We ran r2SCAN, for the best-conducting or the mean polarisation on cubic PtMgLiGe (No. 216) and found that its lowest plasmon energy for the electric field along the most conductive direction or averaged over directions is 2.11 eV.

When trigonal Sn9Mo2S4 (No. 164) is calculated with r2SCAN+rVV10, the calculated band gap is 0.00 eV.

When tetragonal In7GeIrO8 (No. 107) (temperature: 300) is calculated with Boltzmann equation in PET-MAD, on a structure that the potential relaxed and DFT didn't, the average phonon thermal conductivity at room temperature from Boltzmann transport with an ML potential is 5.68 W m⁻¹ K⁻¹, the lattice contribution to the thermal conductivity at room temperature, maximum over all directions (Boltzmann transport, machine-learnt potential) is 6.29 W m⁻¹ K⁻¹, the lattice thermal conductivity along the least conductive direction at room temperature (BTE, machine-learned potential) is 5.37 W m⁻¹ K⁻¹, the max/min LTC anisotropy at room temperature (MLIP-BTE) is 1.17, the directionally averaged lattice thermal conductivity κ_L of the isotopically pure crystal at room temperature from the phonon BTE with an ML potential is 5.68 W m⁻¹ K⁻¹ and the average phonon broadening relative to mode frequency at room temperature from the BTE with a machine-learning force field is 2.9 %.

We ran r2SCAN on Ti3ZnN (Cmcm) and found that its phonon-limited resistivity at room temperature along the most conductive direction (r2SCAN) is 24.05 uOhm cm.

We ran r2SCAN on cubic InTi3H3 (No. 223) and found that its formation energy from the elements is -0.46 eV/atom.

We ran r2SCAN on Ti3SnC2 (P-3m1) and found that its D_calc is 5.92 g/cm³, its energy relative to the most stable decomposition products is 31 meV/atom, its atomisation energy per atom is 6.28 eV/atom and its electronic density of states at the Fermi level N(E_F) is 0.40 per eV per atom. Experiment gives Ti3SnC2 (P63/mmc) a density of 5.95 g/cm³ (theoretical density from lattice parameters).

We ran r2SCAN+rVV10 on BiTaS2 (P-6m2) (wavelength: 633, thickness: 10) and found that its 633 nm reflectivity is 46 %, its Q_LSP (−ε′/ε″) at 633 nm is 0.17, its CIE 1976 lightness (L*) is 70, its a* is 5, its b* is 1 and its CIELAB chroma is 5.

We ran r2SCAN on beta-ZnPd (No. 123) and found that its phonon-limited resistivity at room temperature along the most conductive direction (r2SCAN) is 2.70 uOhm cm, its r2SCAN electrical resistivity anisotropy ratio (max/min) is 1.85, its Ziman resistivity ρ_e-ph at T = 77 K (r²SCAN) is 0.71 uOhm cm, its phonon-limited (1/ρ)(dρ/dT) at room temperature from r2SCAN is 0.35 % per K, its Drude transport lifetime τ_tr at room temperature is 22.8 fs and its unscreened plasma frequency ω_p from the r²SCAN functional is 7.43 eV.

We ran PBEsol, of the electrons alone, at long wavelengths on La2MgZrO6 (P21/c) and found that its real part of the refractive index is 2.209 and its optical anisotropy Δn is 0.051.

When hexagonal Sn2Hg2SrNa (No. 187) is calculated with PBEsol, the electron-phonon resistivity at 300 K is 50.2 uOhm cm.

We ran PBEsol on B2 nickel beryllide and found that its formation energy from the elements is -0.49 eV/atom.

When monoclinic SrAlHF6 (No. 5) is calculated with r2SCAN, the D_calc is 3.73 g/cm³, the energy relative to the most stable decomposition products is 54 meV/atom and the atomisation energy per atom is 4.92 eV/atom.

When orthorhombic PtBr2F (No. 71) is calculated with optB86b-vdW, the D_calc is 6.97 g/cm³, the energy relative to the most stable decomposition products is 67 meV/atom and the electronic density of states at the Fermi level N(E_F) is 0.33 per eV per atom.

We ran r2SCAN on orthorhombic AuLa (No. 62) and found that its D_calc is 10.10 g/cm³, its atomisation energy per atom is 4.57 eV/atom and its electronic density of states at the Fermi level N(E_F) is 0.72 per eV per atom.

When LaPtP (I41md) is calculated with r2SCAN, the formation energy from the elements is -1.55 eV/atom.

We ran r2SCAN+rVV10 on KPb2Cl5 (P21/c) and found that its formation energy from the elements is -1.69 eV/atom.

We ran linear response in r2SCAN on cubic PbTlSc6C2 (No. 225) and found that its λ_ep (r2SCAN) is 0.13.

When hexagonal AlNiZr (No. 189) is calculated with r2SCAN+rVV10, from the Fermi surface, the direction-averaged plasma frequency is 2.86 eV.

When tetragonal AlTh2H4 (No. 140) is calculated with r2SCAN, the formation energy from the elements is -0.51 eV/atom.

When LaNiF7 (P312) is calculated with r2SCAN+U, the D_calc is 3.74 g/cm³.

When orthorhombic AlScSi (No. 63) is calculated with PBEsol, Reuss's bound at 300 K, the Reuss lower bound on the bulk modulus at room temperature from GGA-PBEsol is 98 GPa.

We ran HSE06 with spin-orbit coupling where it matters on ZrS3 (P21/m) and found that its effective mass of electrons is 0.74 m0.

We ran r2SCAN on hexagonal TaKSe2 (No. 194) and found that its static k value is 12.0.

When triclinic HgPSeS2 (No. 2) is calculated with HSE06, the calculated band gap is 2.21 eV.

When hexagonal Au2Ba (No. 191) is calculated with PBEsol, quasi-harmonic to first order, the mean linear thermal expansivity at room temperature calculated with the PBEsol functional is 14.4 ppm/K, the mean linear CTE (300–1000 K, PBEsol) is 14.7 ppm/K, the Grüneisen γ (PBEsol, 300 K) is 1.30 and the isochoric thermal pressure coefficient at room temperature calculated with the PBEsol functional is 1.97 MPa/K.

When orthorhombic magnesium indium sulfide (MgIn2S4) (No. 74) is calculated with r2SCAN+rVV10, the largest principal effective mass of holes is 1.64 m0, the splitting between the top two valence bands at the VBM is 0.35 eV, the minimum energy separation to the next conduction band for states near the CBM is 0.39 eV, the minimum energy spacing between the highest and second-highest valence bands near the band edge is 0.00 eV and the mean effective mass m* of the heavier charge carrier is 1.35 m0.

We ran r2SCAN on rhombohedral RaPoO3 (No. 161) and found that its effective mass of electrons is 0.67 m0.

When hexagonal Be5Nb (No. 191) is calculated with anisotropic Eliashberg theory in PBEsol, the superconducting transition temperature from anisotropic Eliashberg theory is 2.4 K.

When trigonal AuMn2Ca2P3 (No. 156) is calculated with r2SCAN+rVV10, the D_calc is 5.00 g/cm³, the atomisation energy per atom is 4.19 eV/atom and the electronic density of states at the Fermi level N(E_F) is 0.159 per eV per atom.

When trigonal PbTl2Se2 (No. 164) is calculated with HSE06, the calculated band gap is 0.06 eV.

When monoclinic Tl2TeO4 (No. 15) (temperature: 300) is calculated with Boltzmann equation in r2SCAN, the BTE-calculated mean phonon thermal conductivity κ_ph at room temperature using the r²SCAN functional is 1.06 W m⁻¹ K⁻¹.

We ran r2SCAN+rVV10 on KBrF4 (I4/mcm) and found that its average volume per atom is 17.0 A^3/atom. Experimentally, KBrF4 (I4/mcm) has a volume of 17.63 Å³/atom (diffraction).